Computed values

Q: What does HSE06@PBE give for AlAs$_2$LaO$_6$ [R3, rhombohedral] (at 7.5 GPa)?
A: The calculated band-gap energy is 4.64 eV.

Task: estimate the PBE+D3(BJ) result for molybdenum ditelluride (MoTe$_2$) [P2$_1$/m, monoclinic] (+4.5% biaxial strain in the (001) plane, other dimensions held).
Answer: calculated band-gap energy 0.00 eV
Experimentally, MoTe2 (P21/m) has a band gap of 0.01 eV (film, 1 layer, Arrhenius fit of resistance near charge neutrality).